Ir3Mn2Re [P4/mmm] by DFT (r2SCAN) -> largest atomic moment 3.77 μB, magnetisation 0.12 T, size of the spin polarisation at Fermi level 1 %, lead of parallel spins over the best other order -112.1 meV per magnetic atom
TiMnIrSi [F-43m] by DFT (r2SCAN) -> energy of formation -0.7 eV per atom
GaIrSr [P4/nmm], (001) slab by DFT (r2SCAN) -> surface energy 0.4 J/m²
B2 PtSc, (110) slab by DFT-PBE -> work function 3.6 eV
B6Ba2MgO12 [R-3] by hybrid DFT (HSE06) -> calculated band gap 7.3 eV [expt.: optical gap = 6.97 eV (single crystal, UV transmission cut-off)]
PdBe (B2) structure at a richness in beryllium of 0.15 by PBE (five facets) -> mean work function 4.65 eV, spread of the work function 153 meV, mean surface stress 2.46 N/m
Ba3NaO6Sb [R-3c] by DFT (r2SCAN) -> energy of formation -2.5 eV per atom
C2N10Na2Th5 [P-3m1] by DFT (r2SCAN) -> energy of formation -1.4 eV per atom
Si: the Si(001) surface with 3 Cl added and 2 Si removed, structure 942c84 by PBEsol -> energy from the start -0.28 eV
CoDySi3 [I4mm] by DFT (r2SCAN) -> shear modulus 78 GPa, Young's modulus 197 GPa
Bi2KO6Sr [Pmc2_1], neutral V(O), O-rich by DFT-PBEsol -> defect formation energy 1.0 eV
O3Rb2Sn2 [P2_1] by r2SCAN+rVV10 -> net moment 0.0 μB per atom
AsCsRu [P4/nmm], (001) slab by DFT-PBE -> work function 1.9 eV
NdRhSn3 [I4mm] by DFT (r2SCAN) (remark: 4f moments left out) -> net moment 0.0 μB per atom
B2Ga2O7Sr [Cmcm] by DFT (r2SCAN) -> energy of formation -2.6 eV per atom
Ac2B4Rh5 [Fmmm], (011) slab by DFT (r2SCAN) -> surface energy 1.5 J/m²
PtV8 [P-3m1], (0001) slab by DFT-PBE -> surface energy 2.6 J/m²
PbS2Sn [Pmc2_1] by r2SCAN+rVV10 -> volume 25 Å³ per atom
Rh4Ir2P [P4/mmm] by DFT (r2SCAN) -> density 13.99 g/cm³, energy above competing phases 152 meV/atom, cohesive energy 5.85 eV/atom, states at Fermi level 1.10 per eV per atom
MgInBr3 [Pnma] by hybrid DFT (HSE06) -> net moment 0.0 μB per atom
BiTl [Pm-3m] by r2SCAN+rVV10 -> volume 30 Å³ per atom
ferric arsenate [P-1] by r2SCAN+U -> energy of formation -1.5 eV per atom [expt.: FeAsO4 (P21/c): formation enthalpy = -899 kJ/mol, or -1.553 eV/atom (298.15 K, calorimetry)]
lutetium oxyiodide [P4/nmm], (001) slab by r2SCAN+rVV10 -> surface energy 0.1 J/m²
GeIrZr [Pnma], no spin by DFT (r2SCAN) -> calculated band gap 0.0 eV [expt.: GeIrZr (Pnma): band gap = 0 eV (a metal, no gap)]
calculated In2AsP structure by HSE with spin-orbit coupling, exact exchange interpolated by composition -> height of the lowest X or L valley 0.982 eV
Ir2Lu5 [C2/c] by DFT (r2SCAN) -> net moment 0.0 μB per atom
Co2Gd2I [P-6m2] by DFT (r2SCAN) -> calculated band gap 0.0 eV
LaTeF [P63/mmc] by DFT (r2SCAN) -> net moment 0.0 μB per atom
HfAs2 [Pnma], (210) surface by PET-MAD, on a structure that it relaxed and DFT didn't -> adsorption energy of H by a learned potential, which relaxed the structure 0.01 eV
Zn displaced from its lattice site in GaN at +0.8% strain by DFT-PBEsol -> energy of the Frenkel pair 7.83 eV, pair's relaxation volume 12.8 Å³
IrSi2 [P4/mmm] by DFT (r2SCAN) -> net moment 0.1 μB per atom
Ga3InAs4 system at a strain level of −1.2 percent by HSE with spin-orbit coupling, exact exchange interpolated by composition -> height of the lowest X or L valley 0.467 eV